Relaxed structures from a DFT study of interstitial Co in InP (F-43m)

They can include metastable forms and reference structures, such as a clean host or a free molecule. Learned potentials proposed many of the starting structures, and made any amorphous part.

A periodic cell (CoIn27P27, charge +1, atomic moments summing to 1.9 μB), relaxed in r2SCAN+rVV10 with forces of up to 0.17 eV/Å left:
55
Lattice="-8.8286 0 8.8286 0 8.8286 8.8286 -8.8286 8.8286 0" pbc="T T T"
In -0.042 0.078 0.04
In -5.937 5.91 0.112
In -2.939 0.076 2.922
In -5.898 2.945 2.972
In -8.844 5.898 2.956
In -2.969 5.893 2.968
In -5.913 8.829 2.959
P -4.429 4.412 4.435
P -7.369 7.351 4.429
P -10.292 10.326 4.435
In -5.898 0.04 5.905
In -8.824 2.944 5.904
In -2.967 2.94 5.898
In -11.679 5.913 5.864
In -5.898 5.89 5.899
In -0.104 5.905 5.936
In -8.839 8.829 5.886
In -2.955 8.825 5.911
In -5.903 11.665 5.892
P -7.36 4.412 7.369
P -4.423 7.348 7.372
P -10.294 7.369 7.384
P -13.249 10.288 7.378
P -7.381 10.276 7.386
P -10.329 13.215 7.388
In -5.896 2.945 8.832
In -11.811 3.017 8.818
In -8.824 5.891 8.835
In -2.95 5.895 8.842
In -11.781 8.83 8.845
In -5.887 8.822 8.839
In -8.842 11.765 8.847
P -10.319 4.45 10.308
P -13.249 7.37 10.326
P -7.371 7.365 10.31
P -16.187 10.332 10.337
P -10.31 10.291 10.317
P -4.444 10.334 10.287
P -13.232 13.218 10.297
P -7.388 13.218 10.336
P -10.312 16.193 10.314
In -5.86 5.902 11.698
In -8.836 3.012 11.791
In -8.84 8.831 11.784
In -11.779 11.766 11.785
P -10.32 7.366 13.25
P -13.239 10.274 13.244
P -10.289 13.217 13.243
P -7.37 10.287 13.256
P -16.124 13.31 13.332
P -13.237 16.165 13.252
Co -14.735 14.812 14.718
P -13.346 13.332 16.106
P -10.338 10.334 16.188
P -16.212 16.165 16.216

A periodic cell (CoIn27P27, charge +2, atomic moments summing to 2.6 μB), relaxed in r2SCAN+rVV10 with forces of up to 0.18 eV/Å left:
55
Lattice="-8.8286 0 8.8286 0 8.8286 8.8286 -8.8286 8.8286 0" pbc="T T T"
In -0.042 0.019 0.039
In -5.93 5.919 0.072
In -2.885 0.062 2.892
In -5.879 2.949 2.947
In -2.955 5.876 2.947
In -5.888 8.797 2.945
In -8.81 5.877 2.957
P -4.412 4.402 4.412
P -7.348 7.337 4.422
P -10.271 10.312 4.434
In -5.928 0.02 5.913
In -8.786 2.907 5.889
In -2.956 2.943 5.88
In -11.555 5.896 5.88
In -5.879 5.869 5.882
In -0.088 5.91 5.911
In -8.801 8.824 5.874
In -2.946 8.8 5.891
In -5.889 11.619 5.877
P -7.34 4.387 7.348
P -13.228 10.263 7.337
P -4.418 7.338 7.353
P -10.253 7.386 7.4
P -7.378 10.286 7.391
P -10.32 13.22 7.363
In -11.726 2.94 8.816
In -8.795 5.863 8.811
In -2.957 5.876 8.814
In -11.778 8.834 8.843
In -5.864 8.823 8.812
In -14.712 11.731 8.789
In -8.845 11.788 8.84
P -10.286 4.434 10.299
P -13.23 7.351 10.305
P -7.387 7.391 10.27
P -16.161 10.28 10.301
P -10.299 10.295 10.294
P -4.422 10.312 10.281
P -13.23 13.181 10.262
P -7.365 13.223 10.314
P -10.314 16.138 10.317
In -5.883 5.887 11.576
In -8.804 2.94 11.735
In -8.849 8.839 11.775
In -11.77 11.757 11.77
P -10.316 7.355 13.223
P -13.224 10.259 13.226
P -7.341 10.274 13.22
P -10.257 13.18 13.231
P -16.139 13.311 13.313
P -13.249 16.117 13.262
Co -14.304 14.411 14.378
P -10.299 10.284 16.164
P -13.299 13.305 16.156
P -16.217 16.174 16.201

A periodic cell (CoIn27P27, charge +2, net moment 3 μB), relaxed in HSE06:
55
Lattice="-8.8286 0 8.8286 0 8.8286 8.8286 -8.8286 8.8286 0" pbc="T T T"
In -0.054 0.061 0.049
In -2.944 2.946 0.028
In -5.893 5.9 0.148
In -2.92 0.06 2.913
In -0.042 2.947 2.924
In -5.894 2.963 2.968
In -8.829 5.902 2.97
In -2.971 5.888 2.972
In -5.906 8.831 2.973
P -4.428 4.416 4.434
P -7.364 7.358 4.434
P -10.305 10.31 4.444
In -5.897 0.15 5.9
In -8.833 2.964 5.904
In -2.963 2.959 5.895
In -11.652 5.899 5.905
In -5.898 5.89 5.898
In -0.145 5.896 5.909
In -8.827 8.831 5.891
In -2.966 8.82 5.907
In -5.899 11.652 5.898
P -7.365 4.418 7.368
P -10.287 7.388 7.393
P -4.429 7.351 7.369
P -13.23 10.322 7.396
P -7.383 10.282 7.393
P -10.329 13.222 7.394
In -5.903 2.961 8.831
In -8.829 5.887 8.826
In -2.964 5.896 8.831
In -5.89 8.82 8.831
In -8.838 11.775 8.85
In -11.773 8.844 8.854
P -10.32 4.446 10.308
P -13.233 7.388 10.341
P -7.391 7.377 10.293
P -16.179 10.31 10.321
P -10.308 10.309 10.318
P -4.449 10.312 10.305
P -13.233 13.224 10.294
P -7.384 13.232 10.336
P -10.311 16.172 10.314
In -5.891 5.896 11.65
In -8.847 8.84 11.778
In -11.779 11.775 11.786
P -10.33 7.377 13.237
P -13.233 10.283 13.244
P -7.393 10.325 13.235
P -10.293 13.232 13.241
P -16.148 13.283 13.307
P -13.288 16.148 13.296
Co -14.755 14.788 14.698
P -13.31 13.301 16.145
P -10.324 10.313 16.178
P -16.158 16.147 16.169

A periodic cell (CoIn27P27, charge +1, net moment 2 μB), relaxed in HSE06 with forces of up to 0.14 eV/Å left:
55
Lattice="-8.8286 0 8.8286 0 8.8286 8.8286 -8.8286 8.8286 0" pbc="T T T"
In -5.902 5.901 0.024
In -2.906 0.007 2.905
In -5.88 2.951 2.943
In -8.809 5.883 2.934
In -2.944 5.886 2.946
In -5.886 8.803 2.935
P -4.406 4.407 4.409
P -7.351 7.343 4.416
P -10.294 10.299 4.414
In -5.887 0.055 5.891
In -8.812 2.944 5.885
In -2.94 2.95 5.881
In -11.639 5.91 5.875
In -5.877 5.878 5.88
In -0.026 5.899 5.903
In -8.831 8.812 5.869
In -2.934 8.803 5.889
In -5.907 11.589 5.904
P -7.349 4.411 7.354
P -4.412 7.342 7.356
P -10.282 7.373 7.391
P -7.394 10.245 7.4
P -13.226 10.306 7.362
P -10.294 13.232 7.357
In -8.829 0.012 8.829
In -11.739 2.92 8.828
In -5.881 2.944 8.815
In -8.818 5.869 8.824
In -2.933 5.882 8.813
In -11.779 8.842 8.843
In -5.866 8.81 8.834
In -8.839 11.777 8.842
P -10.298 4.414 10.3
P -13.234 7.347 10.297
P -7.382 7.371 10.291
P -16.162 10.29 10.293
P -10.305 10.304 10.311
P -4.412 10.3 10.297
P -13.223 13.226 10.28
P -7.352 13.233 10.296
P -10.285 16.165 10.288
In -8.827 2.919 11.736
In -5.873 5.904 11.652
In -8.839 8.841 11.782
In -11.781 11.773 11.784
P -10.295 7.348 13.237
P -13.227 10.253 13.23
P -7.358 10.307 13.231
P -10.273 13.226 13.226
P -16.179 13.227 13.275
P -13.244 16.204 13.256
Co -14.342 14.284 14.35
P -10.292 10.291 16.166
P -13.269 13.232 16.176
P -16.178 16.199 16.179

A periodic cell (CoIn27P27, net moment 1 μB), relaxed in HSE06 with forces of up to 0.26 eV/Å left:
55
Lattice="-8.8286 0 8.8286 0 8.8286 8.8286 -8.8286 8.8286 0" pbc="T T T"
In -5.901 5.902 0.007
In -5.884 2.943 2.941
In -8.816 5.886 2.929
In -5.889 8.803 2.926
P -4.41 4.407 4.413
P -7.356 7.346 4.415
P -10.293 10.309 4.412
In -5.899 0.004 5.903
In -8.814 2.938 5.883
In -11.691 5.88 5.87
In -5.879 5.884 5.884
In -8.836 8.822 5.872
In -2.922 8.802 5.89
In -5.87 11.607 5.87
In -11.769 11.772 5.888
In -8.83 14.728 5.904
P -7.352 4.412 7.356
P -4.409 7.348 7.361
P -10.293 7.357 7.365
P -13.236 10.292 7.357
P -7.371 10.264 7.375
P -10.292 13.234 7.358
In -8.847 0.044 8.848
In -5.879 2.94 8.816
In -8.828 5.879 8.831
In -11.771 8.832 8.833
In -5.871 8.821 8.839
In -8.829 11.772 8.833
In -11.755 14.713 8.818
P -10.298 4.408 10.301
P -13.235 7.347 10.295
P -7.362 7.356 10.3
P -16.17 10.312 10.313
P -10.301 10.301 10.308
P -4.407 10.307 10.295
P -13.219 13.227 10.27
P -7.354 13.235 10.298
P -10.297 16.183 10.299
In -5.869 5.879 11.695
In -11.768 5.885 11.77
In -8.83 8.832 11.777
In -17.625 11.801 11.787
In -11.779 11.777 11.783
In -11.768 17.653 11.769
P -10.289 7.344 13.239
P -13.211 10.227 13.216
P -7.351 10.294 13.241
P -10.264 13.227 13.224
P -16.155 13.265 13.299
P -13.259 16.186 13.265
Co -14.26 14.149 14.258
P -10.313 10.314 16.177
P -13.299 13.274 16.153
P -16.211 16.214 16.215
In -11.793 11.806 17.624

A periodic cell (CoIn27P27, charge +3, net moment 4 μB), relaxed in HSE06 with forces of up to 0.11 eV/Å left:
55
Lattice="-8.8286 0 8.8286 0 8.8286 8.8286 -8.8286 8.8286 0" pbc="T T T"
In -0.048 0.053 0.046
In -2.943 2.954 0.028
In -5.913 5.904 0.144
In -2.922 0.053 2.919
In -0.032 2.941 2.935
In -5.895 2.963 2.97
In -8.837 5.904 2.962
In -2.967 5.893 2.971
In -5.909 8.836 2.967
P -4.425 4.412 4.435
P -7.367 7.348 4.431
P -10.308 10.307 4.444
In -5.894 0.134 5.903
In -8.828 2.962 5.903
In -2.962 2.96 5.9
In -11.652 5.903 5.887
In -5.897 5.897 5.901
In -0.147 5.902 5.908
In -8.832 8.836 5.889
In -2.968 8.841 5.909
In -5.903 11.665 5.897
P -7.363 4.411 7.373
P -10.289 7.374 7.389
P -4.426 7.351 7.371
P -13.23 10.316 7.394
P -7.387 10.279 7.387
P -10.337 13.225 7.391
In -5.896 2.96 8.834
In -8.826 5.894 8.831
In -2.96 5.905 8.838
In -5.889 8.84 8.83
In -8.844 11.787 8.844
In -11.778 8.845 8.85
P -10.31 4.436 10.316
P -13.24 7.373 10.338
P -7.384 7.379 10.293
P -16.181 10.307 10.317
P -10.312 10.304 10.314
P -4.442 10.311 10.31
P -13.235 13.225 10.289
P -7.388 13.222 10.341
P -10.311 16.179 10.314
In -5.888 5.903 11.651
In -8.848 8.852 11.779
In -11.783 11.786 11.782
P -10.335 7.378 13.241
P -13.241 10.281 13.239
P -7.386 10.315 13.239
P -10.287 13.22 13.239
P -16.151 13.298 13.305
P -13.289 16.146 13.296
Co -14.734 14.757 14.717
P -13.307 13.296 16.147
P -10.317 10.311 16.185
P -16.16 16.146 16.162

A periodic cell (CoIn27P27, charge -1), relaxed in HSE06 with forces of up to 0.12 eV/Å left:
55
Lattice="-8.8286 0 8.8286 0 8.8286 8.8286 -8.8286 8.8286 0" pbc="T T T"
In -0.079 0.087 0.077
In -8.8 5.887 2.916
P -4.41 4.404 4.415
P -7.353 7.355 4.414
P -10.304 10.294 4.407
In -5.881 5.882 5.885
In -8.838 8.836 5.882
In -11.767 11.755 5.887
P -10.294 7.334 7.341
P -7.338 10.291 7.342
P -10.284 13.234 7.344
P -7.357 4.408 7.361
P -4.41 7.357 7.358
P -13.245 10.275 7.35
In -8.842 5.879 8.845
In -2.912 5.888 8.802
In -11.769 8.811 8.817
In -5.88 8.838 8.844
In -14.717 11.745 8.811
In -8.814 11.771 8.817
P -13.194 13.198 10.224
P -10.301 4.386 10.304
P -13.24 7.34 10.293
P -7.338 7.334 10.299
P -16.191 10.341 10.349
P -10.28 10.276 10.286
P -4.399 10.294 10.308
P -7.34 13.232 10.292
P -10.336 16.184 10.341
In -14.714 8.81 11.746
In -14.653 14.657 11.671
In -11.758 5.878 11.762
In -8.813 8.81 11.773
In -11.766 11.769 11.766
In -5.883 11.753 11.77
In -17.601 11.862 11.864
In -11.85 17.598 11.85
P -10.286 7.339 13.246
P -13.2 10.227 13.204
P -10.223 13.197 13.197
P -7.346 10.276 13.251
P -16.093 13.328 13.33
P -13.32 16.108 13.324
Co -14.21 14.209 14.214
In -11.742 8.811 14.718
In -14.66 11.669 14.661
In -8.81 11.744 14.72
In -17.626 14.743 14.745
In -11.668 14.658 14.654
In -14.747 17.62 14.75
P -13.335 13.336 16.091
P -10.349 10.346 16.196
P -16.27 16.261 16.277
In -11.872 11.872 17.599
In -14.743 14.742 17.635

A periodic cell (CoIn27P27, charge +2, net moment 3 μB), relaxed in DD-RSH-CAM with forces of up to 0.16 eV/Å left:
55
Lattice="-8.8286 0 8.8286 0 8.8286 8.8286 -8.8286 8.8286 0" pbc="T T T"
In -2.935 2.936 0.037
In -0.059 0.065 0.054
In -5.896 5.901 0.155
In -2.915 0.064 2.908
In -0.049 2.938 2.917
In -5.893 2.963 2.969
In -8.83 5.904 2.968
In -2.972 5.887 2.973
In -5.908 8.83 2.973
P -4.428 4.416 4.435
P -7.364 7.357 4.435
P -10.305 10.31 4.444
In -5.896 0.156 5.901
In -8.832 2.964 5.905
In -2.963 2.958 5.893
In -11.645 5.901 5.902
In -5.898 5.89 5.898
In -0.154 5.896 5.912
In -8.827 8.83 5.889
In -2.967 8.819 5.909
In -5.9 11.646 5.898
P -7.364 4.418 7.367
P -4.429 7.35 7.369
P -10.285 7.39 7.395
P -13.227 10.325 7.399
P -7.385 10.28 7.394
P -10.333 13.219 7.397
In -5.904 2.96 8.831
In -8.828 5.886 8.824
In -2.962 5.899 8.833
In -5.889 8.819 8.83
In -11.772 8.844 8.855
In -8.838 11.775 8.85
P -10.319 4.45 10.309
P -13.231 7.389 10.343
P -7.393 7.379 10.291
P -16.179 10.309 10.32
P -10.308 10.31 10.318
P -4.451 10.311 10.305
P -13.23 13.222 10.29
P -7.386 13.23 10.339
P -10.311 16.175 10.314
In -5.888 5.896 11.641
In -8.848 8.841 11.778
In -11.778 11.775 11.785
P -10.332 7.38 13.235
P -13.231 10.281 13.242
P -7.394 10.326 13.234
P -10.29 13.23 13.238
P -16.164 13.273 13.291
P -13.272 16.165 13.28
Co -14.751 14.782 14.702
P -10.323 10.313 16.177
P -13.294 13.286 16.161
P -16.175 16.165 16.183

A periodic cell (CoIn27P27, charge +1, net moment 2 μB), relaxed in DD-RSH-CAM:
55
Lattice="-8.8286 0 8.8286 0 8.8286 8.8286 -8.8286 8.8286 0" pbc="T T T"
In -5.878 5.881 0.08
In -2.899 0.031 2.898
In -5.864 2.936 2.936
In -8.816 5.88 2.944
In -2.933 5.864 2.938
In -5.878 8.807 2.945
P -4.401 4.399 4.406
P -7.345 7.338 4.413
P -10.272 10.293 4.41
In -5.867 0.05 5.871
In -8.802 2.936 5.876
In -2.93 2.936 5.867
In -11.69 5.889 5.868
In -5.872 5.872 5.876
In -0.074 5.877 5.878
In -8.82 8.807 5.876
In -2.942 8.808 5.882
In -5.889 11.662 5.887
P -7.343 4.403 7.348
P -4.409 7.339 7.35
P -10.283 7.353 7.368
P -13.215 10.295 7.352
P -7.37 10.26 7.374
P -10.306 13.218 7.363
In -8.826 0.002 8.825
In -11.731 2.915 8.817
In -5.873 2.937 8.806
In -8.812 5.872 8.816
In -2.942 5.88 8.82
In -11.759 8.829 8.826
In -5.874 8.807 8.822
In -8.824 11.764 8.826
P -10.285 4.405 10.287
P -13.213 7.356 10.309
P -7.363 7.353 10.289
P -16.152 10.275 10.281
P -10.294 10.295 10.297
P -4.409 10.294 10.276
P -13.229 13.219 10.285
P -7.358 13.217 10.31
P -10.284 16.163 10.289
In -8.816 2.912 11.726
In -5.868 5.888 11.7
In -8.825 8.829 11.76
In -11.764 11.767 11.766
P -10.303 7.357 13.22
P -13.223 10.275 13.228
P -7.348 10.293 13.22
P -10.278 13.217 13.232
P -13.213 16.181 13.223
P -16.176 13.228 13.261
Co -14.662 14.604 14.666
P -10.28 10.279 16.156
P -13.26 13.236 16.174
P -16.159 16.156 16.165

A periodic cell (CoIn27P27, net moment 1 μB), relaxed in DD-RSH-CAM with forces of up to 0.11 eV/Å left:
55
Lattice="-8.8286 0 8.8286 0 8.8286 8.8286 -8.8286 8.8286 0" pbc="T T T"
In -5.91 5.88 0.049
In -2.893 0.065 2.89
In -5.879 2.944 2.948
In -8.812 5.892 2.929
In -5.884 8.807 2.934
P -4.412 4.416 4.416
P -7.358 7.353 4.415
P -10.273 10.322 4.411
In -11.663 5.893 5.842
In -5.864 0.034 5.874
In -8.809 2.94 5.875
In -2.946 2.943 5.88
In -5.885 5.888 5.885
In -0.044 5.872 5.911
In -8.851 8.806 5.872
In -2.934 8.807 5.884
In -5.939 11.567 5.926
P -7.35 4.409 7.356
P -10.302 7.352 7.381
P -4.411 7.35 7.36
P -7.42 10.221 7.428
P -13.231 10.298 7.359
P -10.311 13.221 7.37
In -8.808 0.008 8.807
In -5.873 2.94 8.813
In -11.755 2.959 8.797
In -8.812 5.884 8.825
In -2.923 5.892 8.813
In -11.778 8.838 8.841
In -5.871 8.799 8.852
In -8.859 11.768 8.861
P -13.208 13.226 10.249
P -10.295 4.422 10.29
P -13.238 7.348 10.297
P -7.361 7.345 10.321
P -16.166 10.297 10.292
P -10.328 10.3 10.338
P -4.413 10.325 10.269
P -7.367 13.223 10.314
P -10.279 16.19 10.283
In -8.809 2.953 11.747
In -5.822 5.88 11.682
In -11.771 5.89 11.774
In -8.833 8.833 11.784
In -11.812 11.801 11.812
P -10.292 7.346 13.244
P -13.242 10.249 13.243
P -7.351 10.295 13.238
P -10.252 13.227 13.216
P -13.191 16.266 13.219
P -16.204 13.215 13.316
Co -14.258 14.232 14.258
P -10.291 10.298 16.166
P -13.322 13.233 16.19
P -16.162 16.174 16.163

A periodic cell (CoIn27P27, charge +3, net moment 4 μB), relaxed in DD-RSH-CAM with forces of up to 0.13 eV/Å left:
55
Lattice="-8.8286 0 8.8286 0 8.8286 8.8286 -8.8286 8.8286 0" pbc="T T T"
In -2.936 2.947 0.036
In -0.053 0.058 0.051
In -5.914 5.905 0.149
In -2.917 0.058 2.915
In -0.038 2.935 2.929
In -5.894 2.963 2.971
In -8.838 5.905 2.961
In -2.969 5.893 2.972
In -5.91 8.835 2.967
P -4.426 4.412 4.436
P -7.367 7.348 4.431
P -10.307 10.306 4.444
In -5.894 0.141 5.903
In -8.827 2.961 5.904
In -2.962 2.959 5.899
In -11.646 5.904 5.886
In -5.897 5.896 5.901
In -0.153 5.903 5.909
In -8.831 8.835 5.888
In -2.968 8.84 5.91
In -5.903 11.657 5.896
P -7.362 4.411 7.372
P -10.287 7.377 7.391
P -4.426 7.351 7.371
P -13.228 10.318 7.396
P -7.39 10.278 7.389
P -10.339 13.223 7.393
In -5.898 2.959 8.834
In -8.825 5.894 8.83
In -2.959 5.907 8.838
In -5.888 8.838 8.83
In -8.845 11.787 8.844
In -11.777 8.845 8.851
P -10.31 4.44 10.316
P -13.238 7.375 10.339
P -7.387 7.381 10.292
P -16.181 10.306 10.317
P -10.312 10.305 10.313
P -4.444 10.31 10.31
P -13.233 13.223 10.287
P -7.39 13.22 10.343
P -10.311 16.18 10.314
In -5.887 5.903 11.645
In -8.849 8.852 11.778
In -11.783 11.786 11.781
P -10.336 7.381 13.239
P -13.238 10.279 13.237
P -7.388 10.317 13.237
P -10.284 13.219 13.237
P -16.167 13.281 13.288
P -13.273 16.164 13.279
Co -14.734 14.755 14.718
P -10.318 10.311 16.184
P -13.292 13.281 16.162
P -16.178 16.165 16.178

A periodic cell (CoIn27P27, charge -1), relaxed in DD-RSH-CAM with forces of up to 0.25 eV/Å left:
55
Lattice="-8.8286 0 8.8286 0 8.8286 8.8286 -8.8286 8.8286 0" pbc="T T T"
In -0.033 0.049 0.03
In -8.804 5.886 2.929
P -4.413 4.409 4.414
P -7.35 7.358 4.412
P -10.301 10.292 4.41
In -11.654 5.866 5.839
In -8.809 2.921 5.889
In -5.883 5.885 5.885
In -8.839 8.824 5.876
In -11.782 11.75 5.879
In -5.871 11.657 5.877
In -8.84 14.713 5.915
P -13.249 10.268 7.345
P -7.359 4.414 7.36
P -10.292 7.36 7.365
P -4.409 7.358 7.353
P -7.362 10.264 7.377
P -10.302 13.212 7.35
In -5.885 2.919 8.803
In -8.826 5.89 8.835
In -2.923 5.883 8.797
In -11.777 8.828 8.832
In -8.83 11.762 8.834
In -5.916 14.716 8.849
In -5.868 8.814 8.853
P -13.202 13.202 10.218
P -10.289 4.407 10.291
P -13.242 7.343 10.3
P -7.354 7.348 10.306
P -16.194 10.335 10.324
P -10.306 10.293 10.316
P -4.402 10.29 10.307
P -7.351 13.216 10.311
P -10.3 16.164 10.299
In -5.828 5.842 11.661
In -14.72 8.826 11.748
In -11.76 5.876 11.764
In -8.823 8.821 11.782
In -5.879 11.747 11.782
In -17.64 11.818 11.826
In -11.793 11.798 11.794
In -11.756 17.641 11.765
P -10.294 7.34 13.246
P -13.225 10.249 13.23
P -10.227 13.21 13.212
P -13.241 16.214 13.242
P -7.345 10.272 13.254
P -16.151 13.263 13.325
Co -14.207 14.312 14.206
In -11.744 8.823 14.722
In -14.733 17.626 14.733
P -13.329 13.283 16.141
P -10.328 10.338 16.2
P -16.229 16.204 16.233
In -11.834 11.829 17.639

A periodic cell (CoIn27P27, charge -1), relaxed in DD-RSH-CAM with forces of up to 0.18 eV/Å left:
55
Lattice="-8.8286 0 8.8286 0 8.8286 8.8286 -8.8286 8.8286 0" pbc="T T T"
In -5.879 5.852 0.088
In -2.884 0.069 2.895
P -4.41 4.409 4.411
P -7.356 7.353 4.407
P -10.271 10.335 4.41
In -2.946 2.937 5.882
In -5.88 5.89 5.878
In -0.056 5.862 5.897
In -8.841 8.822 5.872
In -5.859 11.668 5.859
P -7.348 4.401 7.346
P -10.311 7.324 7.323
P -13.241 10.276 7.346
P -4.406 7.35 7.358
P -7.361 10.264 7.365
P -10.315 13.22 7.378
In -11.757 2.958 8.8
In -8.814 5.897 8.809
In -11.76 8.813 8.805
In -5.873 8.817 8.843
In -14.702 11.755 8.813
In -8.823 11.76 8.829
In -11.762 14.721 8.837
In -8.818 17.626 8.833
P -10.286 4.425 10.281
P -7.326 7.32 10.312
P -13.22 7.36 10.302
P -16.176 10.294 10.286
P -10.285 10.266 10.287
P -4.407 10.331 10.271
P -13.215 13.21 10.273
P -7.378 13.219 10.328
P -10.294 16.195 10.296
In -8.807 2.953 11.752
In -11.761 5.879 11.767
In -14.714 8.818 11.754
In -8.805 8.811 11.764
In -11.761 11.755 11.763
In -5.881 11.758 11.777
In -14.636 14.679 11.768
In -8.835 14.719 11.766
P -10.288 7.35 13.234
P -13.213 10.246 13.219
P -7.344 10.271 13.248
P -10.269 13.209 13.211
P -13.196 16.256 13.189
P -16.178 13.236 13.28
Co -14.595 14.573 14.607
In -11.76 14.684 14.627
In -11.748 8.816 14.718
In -8.817 11.753 14.7
In -14.704 17.627 14.711
P -10.28 10.29 16.182
P -13.287 13.25 16.17
P -16.163 16.127 16.184

A periodic cell (CoIn27P27, charge +1, net moment 2 μB), relaxed in HSE06:
55
Lattice="-8.8286 0 8.8286 0 8.8286 8.8286 -8.8286 8.8286 0" pbc="T T T"
In -5.878 5.881 0.075
In -2.907 0.031 2.906
In -5.868 2.939 2.936
In -8.818 5.88 2.942
In -2.934 5.867 2.939
In -5.878 8.81 2.943
P -4.402 4.4 4.408
P -7.344 7.338 4.409
P -10.272 10.296 4.412
In -5.87 0.05 5.875
In -8.805 2.933 5.876
In -11.687 5.889 5.864
In -5.873 5.873 5.877
In -0.071 5.876 5.879
In -8.818 8.806 5.874
In -2.94 8.81 5.881
In -5.89 11.66 5.887
In -11.759 11.767 5.871
P -7.341 4.397 7.346
P -4.404 7.339 7.349
P -10.283 7.351 7.366
P -13.215 10.293 7.353
P -7.369 10.261 7.374
P -10.303 13.221 7.366
In -11.738 2.923 8.816
In -8.808 5.871 8.812
In -11.759 8.826 8.826
In -5.873 8.804 8.82
In -14.701 11.762 8.808
In -8.825 11.764 8.827
In -11.77 14.708 8.823
P -10.285 4.409 10.286
P -13.216 7.355 10.307
P -7.361 7.35 10.29
P -16.157 10.276 10.282
P -10.293 10.292 10.297
P -4.412 10.296 10.277
P -13.228 13.216 10.286
P -7.359 13.22 10.307
P -10.287 16.168 10.291
In -8.815 2.92 11.73
In -5.864 5.888 11.697
In -8.824 8.827 11.761
In -11.764 11.764 11.766
P -10.301 7.355 13.222
P -13.224 10.275 13.229
P -7.348 10.292 13.22
P -10.278 13.215 13.23
P -13.222 16.175 13.231
P -16.169 13.237 13.268
Co -14.658 14.605 14.663
P -10.282 10.28 16.162
P -13.266 13.244 16.165
P -16.15 16.148 16.155
In -17.651 17.652 17.648

A periodic cell (CoIn27P27, charge +1, net moment 2 μB), relaxed in HSE06 with forces of up to 0.12 eV/Å left:
55
Lattice="-8.8286 0 8.8286 0 8.8286 8.8286 -8.8286 8.8286 0" pbc="T T T"
In -5.913 5.904 0.075
In -2.936 0.063 2.878
In -8.834 5.905 2.93
In -2.965 5.888 2.945
In -5.902 8.83 2.937
P -4.425 4.409 4.411
P -7.36 7.354 4.408
P -10.302 10.311 4.405
In -5.889 0.034 5.858
In -8.821 2.949 5.879
In -2.966 2.936 5.874
In -11.674 5.912 5.857
In -5.892 5.889 5.876
In -0.11 5.901 5.897
In -8.832 8.835 5.859
In -2.966 8.831 5.883
In -5.901 11.701 5.874
P -7.358 4.413 7.35
P -10.282 7.378 7.368
P -4.426 7.354 7.351
P -13.253 10.288 7.355
P -7.381 10.291 7.359
P -10.336 13.219 7.364
In -8.863 0.056 8.82
In -5.892 2.948 8.811
In -8.821 5.89 8.812
In -2.961 5.892 8.82
In -11.777 8.838 8.822
In -5.894 8.833 8.808
In -8.843 11.777 8.822
P -10.321 4.44 10.279
P -13.238 7.37 10.307
P -7.378 7.38 10.285
P -16.185 10.308 10.295
P -10.313 10.303 10.296
P -4.437 10.33 10.263
P -13.248 13.232 10.29
P -7.379 13.226 10.31
P -10.305 16.189 10.281
In -8.862 2.958 11.724
In -5.88 5.924 11.686
In -8.85 8.844 11.762
In -11.779 11.78 11.764
In -5.896 11.778 11.772
P -10.327 7.373 13.226
P -13.244 10.29 13.224
P -7.369 10.294 13.231
P -10.28 13.227 13.221
P -13.209 16.176 13.233
P -16.188 13.261 13.267
Co -14.827 14.788 14.573
P -13.305 13.316 16.114
P -10.328 10.323 16.163
P -16.201 16.154 16.187
In -11.798 11.821 17.62

A periodic cell (CoIn27P27, charge +1, net moment 2 μB), relaxed in DD-RSH-CAM with forces of up to 0.16 eV/Å left:
55
Lattice="-8.8286 0 8.8286 0 8.8286 8.8286 -8.8286 8.8286 0" pbc="T T T"
In -5.869 5.871 0.077
In -2.884 0.018 2.884
In -5.865 2.938 2.936
In -8.817 5.88 2.947
In -2.935 5.864 2.939
In -5.879 8.807 2.947
P -4.404 4.402 4.41
P -7.349 7.342 4.416
P -10.277 10.291 4.408
In -5.856 0.064 5.859
In -8.808 2.944 5.877
In -2.932 2.938 5.868
In -11.694 5.9 5.882
In -5.877 5.876 5.88
In -0.074 5.869 5.869
In -8.824 8.81 5.878
In -2.944 8.807 5.882
In -5.896 11.652 5.896
P -7.347 4.408 7.352
P -4.412 7.342 7.353
P -10.288 7.364 7.378
P -13.218 10.305 7.357
P -7.38 10.263 7.384
P -10.307 13.223 7.363
In -11.715 2.896 8.823
In -5.874 2.945 8.812
In -8.815 5.876 8.819
In -2.945 5.88 8.821
In -11.766 8.838 8.835
In -5.875 8.81 8.826
In -8.833 11.771 8.835
P -10.285 4.403 10.288
P -13.216 7.355 10.311
P -7.373 7.364 10.292
P -16.149 10.265 10.271
P -10.306 10.308 10.308
P -4.405 10.291 10.281
P -13.237 13.231 10.293
P -7.358 13.221 10.312
P -10.266 16.158 10.271
In -8.82 2.894 11.714
In -5.882 5.9 11.702
In -8.834 8.839 11.766
In -11.777 11.78 11.778
P -10.306 7.356 13.221
P -13.229 10.275 13.233
P -7.353 10.303 13.221
P -16.196 13.215 13.248
P -10.286 13.229 13.239
P -13.21 16.205 13.217
Co -14.618 14.552 14.624
P -16.132 16.136 16.136
P -10.268 10.267 16.154
P -13.245 13.218 16.196
In -17.625 17.636 17.626
